Simulation summary

r2SCAN+rVV10 run on tetragonal Rb8Hg4InVSi2Te16 (P-42m), copper at an interstitial site (Cu(i)) finished: binding energy of one added Cu atom = 0.13 eV, volume that one added Cu atom takes up = 10.0 Å³, change of the cell's net moment with one Cu atom added = 1 μB
DFT-HSE06 run on monoclinic Li8Sr3Ca3CuP3N12 (P21) finished: calculated band gap with spin-orbit coupling = 3.11 eV, density = 3.44 g/cm³, energy above competing phases = 26 meV/atom
r2SCAN+rVV10 run on trigonal Al3IrTe6 (21-30) surface (P-31c) (remark: may be polar) finished: surface energy = 0.42 J/m2
r2SCAN+rVV10 run on monoclinic Ni12GaTe20Cl3 (C2/m) finished: density = 6.64 g/cm³, energy above competing phases = 33 meV/atom, cohesive energy = 3.56 eV/atom, states at Fermi level = 0.48 per eV per atom
PBEsol against the same mixture relaxed again run on trigonal LiRh3Ga2 (P-3m1), compare: mixture finished: energy in PBEsol above the mixture of its competing phases = -21 meV per atom
DFT-r2SCAN run on orthorhombic Zr3Ir4Si4 (Immm) finished: density = 11.04 g/cm³, energy above competing phases = 43 meV/atom, cohesive energy = 6.91 eV/atom, states at Fermi level = 0.46 per eV per atom
r2SCAN+D4 run on hexagonal Ta3MoS6 (P6322) finished: largest atomic moment = 0.64 μB, magnetisation = 0.00 T, size of the spin polarisation at Fermi level = 0.00 %, lead of parallel spins over the best other order = -9 meV per magnetic atom
DFT-r2SCAN run on cubic Bi3Ir3O11 (Pn-3) (remark: the magnetic order is undecided) finished: largest atomic moment = 0.28 μB, magnetisation = 0.00 T, size of the spin polarisation at Fermi level = 0.00 %, lead of parallel spins over the best other order = -10 meV per magnetic atom
DFT-r2SCAN run on cubic PtAg7 (Fm-3m) finished: density = 11.67 g/cm³, energy above competing phases = -5 meV/atom, cohesive energy = 3.25 eV/atom, states at Fermi level = 0.21 per eV per atom
DFT-r2SCAN run on tetragonal K2TiGeO5 (P4/nmm) finished: electron self-trapping energy = 1.01 eV, depth of the self-trapped electron's level = 2.11 eV, self-trapping energy of an electron on a metal or metalloid = 1.01 eV
DFT-r2SCAN run on LaMnTi2O6 (Pmc21), neutral O vacancy, O-rich finished: defect formation energy = 5.85 eV
DFT-r2SCAN run on tetragonal Nb5WOs2 (P-4m2) finished: energy of formation = -0.27 eV/atom
the study of doping limits (r2SCAN+rVV10, against HSE06's band edges) run on monoclinic Mg2CdSe3 (Cc) finished: n-type doping limit below the conduction-band bottom = -0.30 eV, p-type doping limit above the valence-band top = 0.25 eV
DFT-r2SCAN run on hexagonal Nb4N5 (P-6m2) finished: volume = 10.7 Å³/atom; vs expt.: Nb4N5 (I4/m): volume 11.28 Å³/atom (diffraction)
r2SCAN+rVV10 run on trigonal Hf2BTe2 (P-3m1), no spin finished: energy of formation = -0.78 eV/atom
r2SCAN+rVV10 run on AlSbO4 (Pna21), (120) surface finished: surface energy = 1.83 J/m2